Computed values

Formula  Space group  Case  Functional  Remark  Result  experimental value
MoPd9Au2  I4/mmm  -  PBEsol  -  N(E) within ~0.4 eV of E_F 1.011 states/eV per atom  -
C22H19NOSe  P1  pressure: 2 GPa  HSE06+D3(BJ)  doubtful: the cell isn't fully relaxed  average volume per atom 9 A^3/atom  C22H19NOSe (P1) at ambient pressure: volume 10.32 Å³/atom (100 K, diffraction)
H4NiO2Br2  C2/m  -  LDA+U  -  magnetic moment per atom 0.2 μB per atom  -
Ga7N2P5  I-4m2  -  PBEsol  -  reciprocal of the direction-averaged inverse hole effective mass 0.170 m_e  -